orthorhombic Li1 O3 Sb1 (Pnna) | the RPA on the volume (on r2SCAN's orbitals) | V0 (RPA): 10.76 A^3/atom [experimental value: volume 10.78 Å³/atom (diffraction)]
hexagonal Au1 Co1 O2 (P63/mmc) | the RPA on the volume (on r2SCAN's orbitals) | V0 (RPA): 11.08 A^3/atom
C15 YFe2 (Fd-3m) | the RPA on the volume (on r2SCAN's orbitals) | V0 (RPA): 16.67 A^3/atom
trigonal Cu1 Se2 Y1 (P3m1) | the RPA on the volume (on r2SCAN's orbitals) | V0 (RPA): 22.55 A^3/atom
trigonal F6 Li2 Si1 (P321) | the RPA on the volume (on r2SCAN's orbitals) | V0 (RPA): 9.64 A^3/atom
trigonal H6 Sr1 Th2 (P-3m1) | the RPA on the volume (on r2SCAN's orbitals) | V0 (RPA): 14.11 A^3/atom
Mn4O5(OH)3 (P1) | the RPA on the volume (on r2SCAN's orbitals) | V0 (RPA): 8.60 A^3/atom
trigonal Li5 Mg1 Sb1 Te2 (P3m1) | the RPA on the volume (on r2SCAN's orbitals) | V0 (RPA): 23.11 A^3/atom